Simulation summary

According to DFT-r2SCAN, the (100) surface of CuMgSiPN4 (I-4) has a surface energy of 2.58 J/m².
At the DFT-r2SCAN level, monoclinic Nb3Rh8Pd5 (C2/m) shows a bulk modulus of 240 GPa.
At the r²SCAN+rVV10 level, orthorhombic SrCd2As2 (Pnma) shows a magnetization M of 0.00 μB per atom.
At the DFT-r2SCAN level, monoclinic BiSc3S6 (P21/m) shows a magnetization M of 0.00 μB per atom.
According to DFT-r2SCAN, AgAl3P2S2 (Pmc21) has a bulk modulus of 78 GPa.
According to DFT-HSE06, rhombohedral CaIn2As2 (R-3m) has a calculated E_g^dir of 0.38 eV and a calculated fundamental gap including spin–orbit effects of 0.36 eV.
According to r²SCAN+rVV10, orthorhombic BaGa4Se7 (Pmn21) has a rigidity modulus of 18 GPa and a Young's modulus of 47 GPa. When BaGa4Se7 (Pc) is measured, the Young's modulus is 57.6 GPa (single crystal, 289.85 K, nanoindentation).
According to DFT-r2SCAN, monoclinic FrScTe2 (C2/c) has a cell volume per atom of 45.9 Å^3/atom.